NiLaAsO(102) slab (P4/nmm, no. 129), slab: large
functional: RPBE
adsorption energy of H by RPBE: 0.22 eV
adsorption energy of S by RPBE: -0.637 eV
adsorption energy of H less that of S by RPBE: 0.85 eV

Sc2N (P-3m1, no. 164)
functional: DFT (r2SCAN)
density: 3.57 g/cm³
energy above competing phases: 50 meV/atom
cohesive energy: 5.70 eV/atom
states at Fermi level: 0.44 per eV per atom

umangite (Cu3Se2), (001)-oriented surface
functional: DFT (r2SCAN)
work function: 5.2 eV

TmFeAl (Amm2)
functional: DFT (r2SCAN)
volume: 18 Å³/atom

MgCa3Ge2O8 (P2_1/c, no. 14)
functional: a search for hops corrected in HSE06 (with a learned potential, which alone relaxed some or all structures)
migration barrier for interstitial Cu along the easiest path, by HSE06: 0.349 eV

LaTlTe4 (P4/nbm, no. 125)
functional: hybrid DFT (HSE06)
computed least direct gap: 1.69 eV
computed band gap with spin-orbit coupling: 0.70 eV

Zr2Ge (I4/mcm, no. 140)
functional: DFT (LDA)
formation energy: -0.8 eV/atom

Zn2Mo3N(211) slab (P4_132, no. 213)
functional: DFT (r2SCAN)
surface energy: 2.3 J/m2

SnTl3K3O8 (R-3m, no. 166)
functional: DFT (r2SCAN)
volume: 16 Å³/atom

double perovskite ReMnCa2O6 (P2_1/c, no. 14)
functional: hybrid DFT (HSE06)
computed band gap: 1.4 eV

Mo2NaRb3O8 (P-3m1, no. 164)
functional: DFT (r2SCAN)
volume: 18 Å³/atom

CuZn3 (P3m1)
functional: DFT (r2SCAN)
formation energy: -0.1 eV/atom
experimental value: CuZn3 (phase not stated): formation enthalpy = -33.5 kJ/mol, or -0.0867 eV/atom (298 K)

fcc Sc(100) slab
functional: r²SCAN+rVV10
work function: 3.3 eV
experimental value: Sc (P63/mmc): work function = 3.5 eV

Ti5VC5 (C2/m)
functional: DFT (r2SCAN)
computed band gap: 0.0 eV

Bi2AgKO4 (C2/m, no. 12)
functional: r²SCAN+rVV10
shear modulus: 20 GPa
Young's modulus: 52 GPa

ordered TlSe0.5S0.5(010) slab (Fmmm, no. 69)
functional: DFT (r2SCAN)
surface energy: 0.2 J/m2

In2Li2SiSe6 (Cc, no. 9)
functional: DFT (r2SCAN)
net magnetic moment: 0.0 μB/atom

Ga2Ti6C (P-3m1, no. 164)
functional: DFT-PBEsol
density: 5.51 g/cm³
energy above competing phases: 49 meV/atom
states at Fermi level: 1.26 per eV per atom

chalcopyrite CdSiAs2 (I-42d), (110) surface
functional: DFT (r2SCAN)
remark: on (110), next to As and Cd
barrier to splitting gaseous H2 in r2SCAN: 0.853 eV
energy of H2's fragments side by side in r2SCAN: 0.69 eV
transition-state energy for splitting H2 in r2SCAN: 0.85 eV

LaNiGa (P21/c)
functional: DFT (r2SCAN)
formation energy: -0.6 eV/atom

Hg3Cu2S4 (C2/c, no. 15)
functional: r²SCAN+rVV10
volume: 21 Å³/atom

Co6Sr7O19 (P2/c, no. 13)
functional: DFT (r2SCAN)
volume: 12 Å³/atom

Co4Fe5Ge(31-2) slab (C2/m, no. 12)
functional: DFT (r2SCAN)
work function: 4.8 eV

Tm5Rh4Ge10 (P4/mbm), (110) surface, slab: large
functional: BEEF-vdW, on RPBE's structures
adsorption energy of H by BEEF-vdW: -0.54 eV